- RuV<sub>2</sub>NbO<sub>8</sub> (Cm): PET-OMat-S (machine-learned potential) G<sub>H</sub> 53.34 GPa, aggregate Young's modulus Y (VRH) 143.4 GPa
- delta-dinickel silicide: DFT-PBEsol average volume per atom 10.6 Å³ per atom; vs experiment: volume = 10.87 Å³/atom (diffraction)
- TlSbO<sub>2</sub> (P4mm), (001)-plane biaxial strain: -1.5%: MACE-MPA-0+D3(BJ) (machine-learned potential) (remark: doubtful: it relaxed to a cell whose proportions differ from the given one's by over 8%) E<sub>strain</sub> 3.129 meV atom⁻¹, avg. in-plane stress (+ = tension) -1.675 GPa
- hcp cobalt, (0001)-plane biaxial strain: +0.8%: DFT-PBE average volume per atom 11.0 Å³ per atom; vs experiment: unstrained Co (P63/mmc): volume = 11.07 Å³/atom (diffraction)
- FeCo6Pt7 (P4/mmm), at 10 GPa: optB88-vdW total magnetic moment per atom 1.15 μ_B/atom
- FeCo<sub>7</sub> (Cmm2): EAM (force field) (remark: without LO-TO splitting) highest-frequency Γ mode without LO–TO splitting 317 cm⁻¹
- W<sub>2</sub>MoO<sub>9</sub> (P4/mmm), at 10 GPa: DFT-PBE volume strain ε<sub>V</sub> -3.990 %
- BaSnZr2O6 (P4/mmm): DFT-PBEsol lattice parameter a 4.162 Å, c-axis lattice parameter 8.318 Å, density 6.159 g/cc, average nearest-neighbor distance 2.246 Å, distance from barium to the closest atom in its first coordination shell 2.943 Å, longest Ba bond length in the first coordination shell 2.956 Å
- LaSb<sub>2</sub>FeO<sub>6</sub> (R3), at 7.5 GPa: DFT-PBEsol total magnetic moment per atom 0.50 μ_B/atom
- TiNiAl2 (Fm-3m): DFT-r2SCAN density of states within about 0.2 eV of the Fermi energy 0.637 states/eV per atom, avg. Fermi velocity v<sub>F</sub> 3.202 10⁵ m/s, near-E<sub>F</sub> spin polarization 47.95 %, largest atomic spin magnetic moment 1.187 Bohr magnetons
- Zn<sub>4</sub>S<sub>3</sub>Se (P3m1), (0001)-plane biaxial strain: +0.5%: Stillinger-Weber (force field) E<sub>strain</sub> 0.393 meV atom⁻¹, avg. in-plane stress (+ = tension) 0.613 GPa
- Cu<sub>2</sub>PdH<sub>2</sub> (I4/mmm): DFT-PBEsol incompressibility 161 GPa
- Zr<sub>6</sub>Au<sub>2</sub>Cu (C2/m): EAM (force field) (remark: doubtful: it relaxed to a cell whose proportions differ from the given one's by over 8%; without LO-TO splitting) highest-frequency Γ mode without LO–TO splitting 188 cm⁻¹
- Zn2Hg2Se3Te (Pm), +2.4% uniaxial strain along [100], other dimensions held: DFT-PBEsol average nearest-neighbor distance 2.566 Å, distance from tellurium to the closest atom in its first coordination shell 2.648 Å, longest Te bond length in the first coordination shell 2.771 Å
- NbMo<sub>2</sub>N<sub>3</sub> (P-3m1): DFT-PBEsol density 8.997 g/cc, average nearest-neighbor distance 2.171 Å, lattice parameter a 2.856 Å, c-axis lattice parameter 17.08 Å, mean distance between the niobium site and the 6 closest atoms 2.203 Å
- emplectite CuBiS<sub>2</sub>, (001)-plane biaxial strain: +1.2%: PET-OMat-S (machine-learned potential) average volume per atom 22.6 Å³ per atom; vs experiment: unstrained CuBiS2 (Pnma): volume = 21.85 Å³/atom (diffraction)
- KMgSb (P4/nmm): AM05 minimum optical phonon frequency ω<sub>min</sub> at the Γ point (imaginary modes negative) 74.28 cm⁻¹
- NaScZr<sub>2</sub>O<sub>6</sub> (Fm-3m): DFT-PBE formation energy per atom -2.69 eV per atom
- carbon (Fd-3m): optB88-vdW average volume per atom 5.9 Å³ per atom; vs experiment: volume = 5.67 Å³/atom (313 K, diffraction)
- In2Ga3Al3N8 (Pm), -1% biaxial strain in the (001) plane: HSE06@PBE theoretical minimum vertical band gap 2.233 eV
- 1T-VTe2 (P-3m1), +3% uniaxial strain along [0001], other dimensions held: LDA (VWN) density of states within about 0.2 eV of the Fermi energy 0.920 states/eV per atom, avg. Fermi velocity v<sub>F</sub> 2.814 10⁵ m/s, largest atomic spin magnetic moment 0.000 Bohr magnetons
- Cd<sub>8</sub>Se<sub>3</sub>Te<sub>5</sub> (Pm), Pm ordering, 50% unlike pairs: bond-order (force field) average volume per atom 31.4 Å³ per atom
- rhenium hexachloride (R-3), at 6 GPa: r2SCAN+rVV10 density of states within about 0.2 eV of the Fermi energy 0.390 states/eV per atom, near-E<sub>F</sub> spin polarization 98.54 %, largest atomic spin magnetic moment 0.939 Bohr magnetons
- BaFe<sub>2</sub>ZrO<sub>6</sub> (R3): LDA (VWN)+U total magnetic moment per atom 0.00 μ_B/atom
- ZrPt<sub>3</sub>Si<sub>2</sub>Ge<sub>2</sub> (Pm): MACE-MPA-0 (machine-learned potential) average volume per atom 17.1 Å³ per atom
- MnFeCr<sub>4</sub>S<sub>8</sub> (F-43m): SevenNet-0 (machine-learned potential) (remark: not the ground state) formation energy per atom -0.65 eV per atom
- SnSi<sub>3</sub> (P-4m2), (110)-plane biaxial strain: +1%: SevenNet-0 (machine-learned potential) E<sub>strain</sub> 1.420 meV atom⁻¹, avg. in-plane stress (+ = tension) 0.966 GPa
- CrSO<sub>4</sub>F (C2/c): PBE+U total magnetic moment per atom 0.00 μ_B/atom
- SnHgTeSe, isolated sheet: DFT-PBE theoretical electronic band gap 0.00 eV
- Sr<sub>2</sub>ZrNbO<sub>6</sub> (P4/mmm): PET-OMat-S (machine-learned potential) average volume per atom 14.1 Å³ per atom
- RuMoCN (P-6m2): MACE-MPA-0 (machine-learned potential) average volume per atom 10.0 Å³ per atom
- BeTeO<sub>4</sub> (I-4): DFT-PBEsol G<sub>H</sub> 17.15 GPa, aggregate Young's modulus Y (VRH) 40.72 GPa, stiffness matrix element C11 54.11 GPa, stiffness matrix element C12 -9.46 GPa, stiffness matrix element C13 17.02 GPa